Within PET-OMat-S (machine-learned potential), CoNiF2Br2 (Pm) (remark: doubtful: it includes the strain energy of another functional's geometry) is found to have a mixing energy relative to CoFBr and NiFBr in the P21/m structure of -0.433 meV/atom. Within rVV10, Ta<sub>2</sub>Se (P4/nmm, no. 129) (+2.4% uniaxial strain along [100]) (remark: without LO-TO splitting) is found to have a highest-frequency Γ mode without LO–TO splitting of 206 cm^-1. CaLaCoCu (Amm2, no. 38) was studied in DFT (PBEsol), where its formation energy from the elements equals -0.02 eV/atom. ordered Ba<sub>0.5</sub>Sr<sub>0.5</sub>SnTe<sub>2</sub> (P2/m, no. 10) was studied in rev-vdW-DF2, where its harmonic mean of the directional hole effective masses equals 0.298 m₀. ScCd<sub>3</sub>AlO<sub>6</sub> (R3m, no. 160) was studied in hybrid DFT (HSE06), where its electron band mass equals 0.36 m₀. Within r2SCAN+D3(BJ), LuHBr<sub>2</sub> (P6<sub>3</sub>/mmc, no. 194) is found to have a calculated bandgap energy of 4.02 eV. Within DFT-LDA, YZrPSe (R3m, no. 160) is found to have a volume per atom of 20.3 A^3/atom. Within DFT (PBEsol), ScInCO (P6<sub>3</sub>mc, no. 186) (remark: without LO-TO splitting) is found to have a highest-frequency Γ mode without LO–TO splitting of 590 cm^-1. Zr<sub>2</sub>CuSn (P4/mmm, no. 123) (on the lattice of Ti2CuSn) was studied in DFT-LDA, where its D(E) averaged from about 0.2 eV below to about 0.2 eV above E<sub>F</sub> equals 0.817 states/eV per atom. Within hybrid DFT (HSE06), Ag₂BeSiO₄ (I-4, tetragonal) is found to have a calculated minimum direct band gap of 3.082 eV. Na2BaP2 (I4/mmm) was studied in DFT (r2SCAN), where its formation energy from the elements equals -0.78 eV/atom. Within DFT (PBEsol), Ta2TiMoP4 (Pmm2) is found to have a volume per atom of 15.0 A^3/atom. Ba<sub>3</sub>Te (C2/m, no. 12) was studied in DFT (PBEsol), where its volume per atom equals 54.5 A^3/atom. Within DFT (r2SCAN), Ca2Os2Ge2C (C2/m) is found to have a lattice constant a of 11.08 Å, a unit-cell parameter b of 4.137 Å, a unit-cell edge length c of 7.146 Å, a ρ<sub>calc</sub> of 8.067 g cm⁻³, a mean nearest-neighbor separation of 2.276 Å and a lattice parameter β (conventional cell) of 129.1 deg. Re3Se4Te2 (P-3m1) was studied in r2SCAN+rVV10, where its D(E) averaged from about 0.2 eV below to about 0.2 eV above E<sub>F</sub> equals 0.730 states/eV per atom. Within OFR2, La<sub>2</sub>AgGa<sub>3</sub> (P3m1, no. 156) (at 1.5 GPa) is found to have a D(E) averaged from about 0.2 eV below to about 0.2 eV above E<sub>F</sub> of 0.253 states/eV per atom. Nb<sub>2</sub>Ni (I4/mcm, no. 140) (+1.6% biaxial strain in the (100) plane) was studied in MACE-MPA-0 (machine-learned potential), where its lowest optical phonon frequency at Γ (imaginary shown as negative) equals 101.6 cm^-1. Within HSEsol, HfZr5Ga3N3 (Cm) is found to have a D(E) averaged from about 0.4 eV below to about 0.4 eV above E<sub>F</sub> of 0.303 states/eV per atom. Within AM05, AlGaTe2 (P4/mmm) is found to have a D(E) averaged from about 0.4 eV below to about 0.4 eV above E<sub>F</sub> of 0.359 states/eV per atom and a frequency of the highest optical mode at Γ in the computed cell of 166.3 cm^-1. La<sub>2</sub>SbSe (R-3m, no. 166) was studied in DFT (PBEsol), where its Debye temperature derived from elastic moduli equals 245.7 K. Within DFT (PBEsol), SrMgPt2Ga4 (Amm2) is found to have a Debye temperature derived from elastic moduli of 256.0 K. Within DFT (r2SCAN), Ba<sub>2</sub>SrS<sub>3</sub> (P-3m1, no. 164) is found to have a harmonic mean of the directional hole effective masses of 0.610 m₀. ordered Zn<sub>0.5</sub>Hg<sub>0.5</sub>Se<sub>0.25</sub>S<sub>0.5</sub>Te<sub>0.25</sub> (Pm, no. 6) was studied in WC (remark: doubtful: it includes the strain energy of another functional's geometry), where its formation energy from the elements equals -0.35 eV/atom. Ti<sub>3</sub>TaNb<sub>2</sub>W<sub>3</sub>Al<sub>3</sub> (Imm2, no. 44) (+1% biaxial strain in the (001) plane) was studied in DFT (r2SCAN), where its energy difference ΔE with respect to the unstrained lattice equals 1.847 meV/atom and its mean in-plane stress σ<sub>∥</sub> (positive = tensile) equals 1.848 GPa. CdB2PbO6 (R-3) (+2.4% biaxial strain in the (10-10) plane, other dimensions held) was studied in DFT (r2SCAN), where its mean nearest-neighbor separation equals 1.558 Å, its shortest B nearest-neighbour distance equals 1.382 Å and its maximum first-shell bond length around boron equals 1.384 Å. TiMo<sub>7</sub> (Cmmm, no. 65) was studied in PET-OMAD-S (machine-learned potential), where its Hill-averaged shear modulus G<sub>H</sub> equals 82.38 GPa, its modulus of elasticity (Hill average) equals 221.6 GPa, its ν<sub>VRH</sub> equals 0.345, its longitudinal wave speed c<sub>L</sub> in a polycrystal equals 5.968 km s⁻¹, its polycrystalline shear wave velocity equals 2.902 km s⁻¹ and its Debye temperature derived from elastic moduli equals 391.3 K. Within DFT (PBEsol), ZrMn<sub>4</sub>Cu (F-43m, no. 216) is found to have a volume per atom of 12.5 A^3/atom. BeMg<sub>3</sub>Te<sub>3</sub>S (Cm, no. 8) was studied in DFT (r2SCAN), where its static dielectric constant equals 7.6. Within rigid-ion Morse (force field), MnO (R3m, no. 160) (remark: doubtful: it relaxed to a cell whose proportions differ from the given one's by over 8%) is found to have a volume per atom of 14.0 A^3/atom. When MnO (Fm-3m) is measured, the volume is 10.98 Å³/atom (diffraction). Within evGW0@r2SCAN, Ba<sub>2</sub>GeO<sub>4</sub> (I4/mmm, no. 139) (on the lattice of Ba2SnO4) is found to have a calculated minimum direct band gap of 4.411 eV. ordered Ca<sub>2</sub>NCl<sub>0.5</sub>I<sub>0.5</sub> (P-6m2, no. 187) (at 4 GPa) was studied in DFT (r2SCAN) (remark: without LO-TO splitting), where its highest-frequency Γ mode without LO–TO splitting equals 520 cm^-1. Within PET-OMat-S (machine-learned potential), KNaCdTe<sub>2</sub> (I-4m2, no. 119) is found to have a volume per atom of 35.0 A^3/atom.